DFT results

crystal & symmetry & system & functional & remark & result & measured \\
\hline
Sc2CoAl8 & P4/mmm & - & r2SCAN & - & lattice constant a 4.094 Å; c lattice constant 10.74 Å & - \\
HfSi$_{2}$O$_{6}$ & C2/c & Sn$_\text{Si}$, Sn doping level: 12.5% & HSE06 & - & lattice constant a 9.950 Å; b lattice parameter 9.207 Å; c lattice constant 5.479 Å; average distance from the dopant site to its 4 nearest neighbors 1.913 Å; lattice volume change on a per-atom basis 3.150 % & - \\
tantalum disulfide & R$\bar{3}$m & Zn$_\text{Ta}$, substituted fraction x = 1/8 & rVV10 & - & lattice constant a 3.451 Å; c lattice constant 35.62 Å; average distance from the dopant site to its 6 nearest neighbors 2.510 Å; lattice volume change on a per-atom basis 1.119 % & - \\
Ba$_{2}$AgIn$_{2}$ & C2/m & - & PBEsol & - & lattice constant a 12.52 Å; b lattice parameter 5.218 Å; c lattice constant 10.21 Å; crystallographic density D$_{x}$ 6.545 g/cm³; mean nearest-neighbour (NN) spacing 3.024 Å; β (conventional cell) 111.4 deg & - \\
LaCoNiP$_{2}$ & - & (100) film, ≈8-Å-thick layer & PBEsol & - & lattice constant a 3.793 Å; b lattice parameter 10.76 Å; mean nearest-neighbour (NN) spacing 2.345 Å; distance between the outermost atomic planes 5.851 Å & - \\
Sc$_{4}$S$_{3}$ & Cmmm & - & r2SCAN & - & lattice constant a 7.229 Å; b lattice parameter 10.20 Å; c lattice constant 3.637 Å & - \\
Sc$_{8}$ZrN$_{6}$ & R$\bar{3}$ & - & r2SCAN & - & lattice constant a 5.575 Å; c lattice constant 23.78 Å & - \\
Zr$_{3}$Fe & Cmcm & Ru$_\text{Fe}$, substituted fraction x = 1/6 & r2SCAN & - & lattice constant a 3.269 Å; b lattice parameter 10.94 Å; c lattice constant 9.003 Å; average distance from the dopant site to its 6 nearest neighbors 2.656 Å; lattice volume change on a per-atom basis 0.932 % & - \\
Sc2ZnVO6 & P1 & - & r2SCAN & - & lattice constant a 5.157 Å; b lattice parameter 5.196 Å; c lattice constant 5.539 Å & - \\
In$_{5}$Ga$_{2}$AsSb$_{6}$ & P1 & - & r2SCAN & - & lattice constant a 4.507 Å; b lattice parameter 10.05 Å; c lattice constant 11.03 Å & - \\
FeIr2 & P-3m1 & Co substituting for Fe, 1 in 9 & r2SCAN & - & lattice constant a 2.699 Å; c lattice constant 6.461 Å; average distance from the dopant site to its 12 nearest neighbors 2.629 Å; lattice volume change on a per-atom basis -0.191 % & - \\
CdHg$_{7}$S$_{3}$Te$_{5}$ & P1 & - & r2SCAN & - & lattice constant a 4.473 Å; b lattice parameter 7.766 Å; c lattice constant 15.45 Å & - \\
Cu$_{2}$Ga$_{2}$S$_{3}$Te & C2 & Pb$_\text{Ga}$, substituted fraction x = 1/8 & r2SCAN & - & lattice constant a 12.42 Å; b lattice parameter 5.522 Å; c lattice constant 5.517 Å; average distance from the dopant site to its 4 nearest neighbors 2.780 Å; lattice volume change on a per-atom basis 2.758 % & - \\
L12 Fe$_{3}$Ga & - & Pd$_\text{Fe}$, substituted fraction x = 1/24 & PBEsol & - & lattice constant a 3.615 Å; average distance from the dopant site to its 12 nearest neighbors 2.601 Å; lattice volume change on a per-atom basis 1.329 % & - \\
Sr$_{3}$Fe$_{3}$Si$_{2}$NbO$_{14}$ & P321 & Al$_\text{Si}$, substituted fraction x = 1/6 & r2SCAN & not the ground state & lattice constant a 8.309 Å; c lattice constant 5.145 Å; average distance from the dopant site to its 4 nearest neighbors 1.763 Å; lattice volume change on a per-atom basis -0.105 % & - \\
double perovskite strontium aluminum tantalate & Fm$\bar{3}$m & In$_\text{Ta}$, substituted fraction x = 1/4 & r2SCAN & - & lattice constant a 7.844 Å; average distance from the dopant site to its 6 nearest neighbors 2.105 Å; lattice volume change on a per-atom basis 1.934 % & - \\
stibnite Sb2S3 & Pnma & As substituting for S (3-fold site), 1 in 24 & r2SCAN+D3(BJ) & - & lattice constant a 11.51 Å; b lattice parameter 3.822 Å; c lattice constant 11.21 Å; average distance from the dopant site to its 3 nearest neighbors 2.685 Å; lattice volume change on a per-atom basis 0.241 % & - \\
VZn$_{7}$ & Fm$\bar{3}$m & Mo$_\text{V}$, substituted fraction x = 1/4 & r2SCAN & - & lattice constant a 7.654 Å; average distance from the dopant site to its 12 nearest neighbors 2.723 Å; lattice volume change on a per-atom basis 0.567 % & - \\
Pt$_{2}$Ge & P31m & Cu$_\text{Ge}$ (site 1 of 2), substituted fraction x = 1/9 & r2SCAN & - & lattice constant a 6.757 Å; c lattice constant 3.511 Å; average distance from the dopant site to its 9 nearest neighbors 2.617 Å; lattice volume change on a per-atom basis -0.486 % & - \\
HfTi4Al2C3 & R-3m & - & r2SCAN & - & lattice constant a 3.117 Å; c lattice constant 48.99 Å & - \\
MgZrRuRh & P4mm & - & r2SCAN & - & lattice constant a 3.217 Å; c lattice constant 6.254 Å & - \\
NbVO$_{5}$ & C2/m & Ti$_\text{Nb}$, substituted fraction x = 1/6 & r2SCAN+D3(BJ) & doubtful: a label or description may not fit the structure that was computed & lattice constant a 10.16 Å; b lattice parameter 3.682 Å; c lattice constant 10.79 Å & - \\
TaIr & Pmma & - & r2SCAN & - & lattice constant a 13.79 Å; b lattice parameter 2.862 Å; c lattice constant 4.822 Å & a = 13.661, b = 2.83, c = 4.803 Å (diffraction, on the paper's own axes) \\
Ba2BiTaO6 & R-3 & W substituting for Ta, 1 in 4 & r2SCAN & - & lattice constant a 6.104 Å; c lattice constant 14.65 Å; average distance from the dopant site to its 6 nearest neighbors 1.987 Å; lattice volume change on a per-atom basis -0.342 % & - \\
RhIn4 & P2/m & - & r2SCAN & - & lattice constant a 4.518 Å; b lattice parameter 4.518 Å; c lattice constant 5.946 Å & - \\
Fe$_{2}$AlB$_{2}$ & P4/mbm & Cd$_\text{Al}$, substituted fraction x = 1/6 & r2SCAN & - & lattice constant a 5.597 Å; c lattice constant 2.867 Å; average distance from the dopant site to its 14 nearest neighbors 2.553 Å; lattice volume change on a per-atom basis 2.105 % & - \\
Ru$_{7}$Rh$_{2}$Ni & P3m1 & Co$_\text{Ru}$ (site 5 of 7), Co doping level: 3.57% & PBEsol & - & lattice constant a 2.677 Å; c lattice constant 21.02 Å; average distance from the dopant site to its 12 nearest neighbors 2.634 Å; lattice volume change on a per-atom basis -0.605 % & - \\
Nb$_{8}$Sn & I4/mmm & - & r2SCAN & - & lattice constant a 9.899 Å; c lattice constant 3.391 Å; crystallographic density D$_{x}$ 8.615 g/cm³; mean nearest-neighbour (NN) spacing 2.844 Å; minimum atomic pair distance r$_{min}$ 2.798 Å & - \\
Ge$_{5}$Si$_{3}$ & Amm2 & Pb$_\text{Ge}$ (site 3 of 4), substituted fraction x = 1/20 & r2SCAN & - & lattice constant a 3.976 Å; b lattice parameter 7.943 Å; c lattice constant 11.22 Å; average distance from the dopant site to its 4 nearest neighbors 2.608 Å; lattice volume change on a per-atom basis 2.073 % & - \\
Ca$_{2}$Ga$_{2}$O$_{5}$ & Ima2 & Pb$_\text{Ga}$ (6-fold site), substituted fraction x = 1/8 & r2SCAN & - & lattice constant a 14.53 Å; b lattice parameter 5.743 Å; c lattice constant 5.476 Å; average distance from the dopant site to its 6 nearest neighbors 2.244 Å; lattice volume change on a per-atom basis 5.118 % & - \\
kesterite Cu2ZnGeS4 & I-4 & Cd substituting for Ge, 1 in 4 & r2SCAN & - & lattice constant a 5.311 Å; c lattice constant 10.70 Å; average distance from the dopant site to its 4 nearest neighbors 2.480 Å; lattice volume change on a per-atom basis 1.753 % & - \\
hafnon (hafnium silicate) & - & Mn$_\text{Hf}$, substituted fraction x = 1/6 & r2SCAN & - & lattice constant a 6.513 Å; c lattice constant 5.983 Å; average distance from the dopant site to its 8 nearest neighbors 2.184 Å; lattice volume change on a per-atom basis -1.024 % & - \\